Nb2RuSi2 [P4/mbm] by PET-MAD-S 1.6 (machine-learned potential) (remark: without LO-TO splitting) -> highest zone-center phonon 456 cm-1
HfTe5 [Cm], two-dimensional structure, 2-layer-thick film by HSE06+D3 -> calculated band gap 0.7 eV [expt.: bulk HfTe5 (Cmcm): band gap 0.02 eV (single crystal, Arrhenius fit of resistance)]
Ni3Si [Pm-3m], Al substitutional on Ni, 1 of 24 replaced by r²SCAN -> lattice constant a 3.477 Å, mean distance from the doped site to its 12 nearest neighbours 2.482 Å, change in volume per atom 1.064 %
double perovskite Ba2INaO6(110) surface, 5.9-Å-thick slab by r²SCAN -> electron affinity 2.7 eV
LaCr2P2 [I4/mmm] by r²SCAN -> density of states within about 0.2 eV of the Fermi level 0.704 states/eV per atom, spin polarisation near the Fermi level -26.28 %, largest spin moment on one atom 2.254 μB
As4Be2SiSn [I-4] by GAM (remark: doubtful: it includes the strain energy of another functional's geometry) -> formation energy 0.1 eV/atom
Cd4S3Se [Pm], neutral missing Cd atom (site 2 of 4), 32-site supercell, all Δμ = 0 relative to the elemental phases by LDA -> formation energy 3.9 eV
O3Te [C2/m], two-dimensional structure, thickness 1 layer by TASK -> ionization potential 9.8 eV
Ag8AuIn3 [P3m1] by HSE06 (remark: doubtful) -> density of states within about 0.4 eV of the Fermi level 0.206 states/eV per atom
Cd2Hg2SeTe3 [P-4m2] by vdW-DF2 -> bulk modulus 29 GPa
As8Pd3Rh(0001) surface [R-3], 10.4-Å-thick slab by PBEsol (remark: doubtful: the cells may differ in a second way, such as a distortion that only some of them made, so their differences needn't come from the stated change) -> surface energy 1.3 J/m2
BIr, (11-20)-cut slab, ~14 Å thick, outermost Ir replaced by Rh by r²SCAN -> work function 5.0 eV
Au4Sn3Sb [Pmm2] by PBEsol -> density of states within about 0.4 eV of the Fermi level 0.433 states/eV per atom, highest zone-centre vibration of the computed cell 132.7 cm⁻¹
Cd2SeTe [P3m1], Bi substitutional on Cd (next to 1 Se and 3 Te), 1 of 16 replaced by PBEsol (remark: doubtful: the moment doesn't fit the electron count, so bands are partly filled on this k-mesh) -> net spin moment of the cell 0.546 μB, largest spin moment on one atom 0.109 μB
scheelite-type O4VY by PET-MAD-S 1.6 (machine-learned potential) -> shear modulus (Hill average) 62.28 GPa, Young's modulus (Hill average) 163.9 GPa, elastic constant C11 242.6 GPa, elastic constant C12 124.0 GPa, elastic constant C13 99.27 GPa, elastic constant C33 213.4 GPa [expt.: O4VY (I41/amd): Young's modulus 133 GPa]
AgBa2In7 [P-4m2] by r²SCAN -> density of states within about 0.4 eV of the Fermi level 0.360 states/eV per atom
LaO3Y [P-6m2], Zr substitutional on La, 1 of 6 replaced by HSE06 -> calculated widest gap near the Fermi level 3.136 eV, calculated gap between filled and empty levels 0.000 eV
Ga6Te5Se, Ge substituting for Ga (site 2 of 6) in a sheet, 1 in 18 by MACE-MPA-0 (machine-learned potential) -> substitution energy 0.9 eV
YAgSn, (10-10) film, about 8 Å thick, with Au for the outermost Ag by LDA -> density of states within about 0.2 eV of the Fermi level 0.632 states/eV per atom
InAlSe2 [P-1], (010) surface, 10.1 Å film by r²SCAN -> electron affinity 3.8 eV
AlAsIn4P4 [I-4m2] by r²SCAN -> elastic constant C13 54.30 GPa, elastic constant C33 100.2 GPa, elastic constant C44 46.51 GPa, Poisson's ratio (Hill average) 0.282, Vickers hardness (empirical estimate) 5.393 GPa, longitudinal speed of sound in a polycrystal 5.098 km/s
FeMnS3(010) surface [P21/m], 8.1-Å-thick slab by HSE06 -> magnetic moment 1.1 μB/atom
Ga2Ni2Sr(001) surface [Fddd], 9.4-Å-thick slab by r²SCAN -> surface energy 1.5 J/m2
AlAs7In7P [Pmm2], neutral missing As atom (site 2 of 7), 32-site supercell, all Δμ = 0 relative to the elemental phases by MS1 (remark: doubtful: it includes the strain energy of another functional's geometry) -> formation energy 2.1 eV
hexagonal OZr(10-11) surface [P-62m], 7.8-Å-thick slab by r²SCAN -> density of states within about 0.2 eV of the Fermi level 0.294 states/eV per atom
SnZnSe2 [P63mc] by HSE06+D3(BJ) -> calculated band gap 1.1 eV
GeIn2S [I-42d] by r²SCAN (remark: doubtful) -> hole mass (harmonic mean over directions) 0.093 m_e
melilite-type Ba2CuGe2O7 by MACE-MPA-0 (machine-learned potential) -> formation energy -2.1 eV/atom
In3LaSc2 [P4/mmm] by HSE06 -> density of states within about 0.4 eV of the Fermi level 0.514 states/eV per atom
TaNb4Se2S2 [C2/m], P substituting for S, 1 in 6 by SOGGA -> density of states within about 0.4 eV of the Fermi level 0.492 states/eV per atom
Ni5Si [Pmmn], neutral missing Ni atom (site 2 of 3), supercell size: 24 atoms by PBEsol -> density of states within about 0.4 eV of the Fermi level 1.259 states/eV per atom, net spin moment of the cell 0.001 μB, largest spin moment on one atom 0.000 μB
C2N3Ta4W [Cm], neutral C-on-N antisite (site 1 of 3), 30-site supercell, all Δμ = 0 relative to the elemental phases by PET-OMAD-S (machine-learned potential) -> formation energy 2.1 eV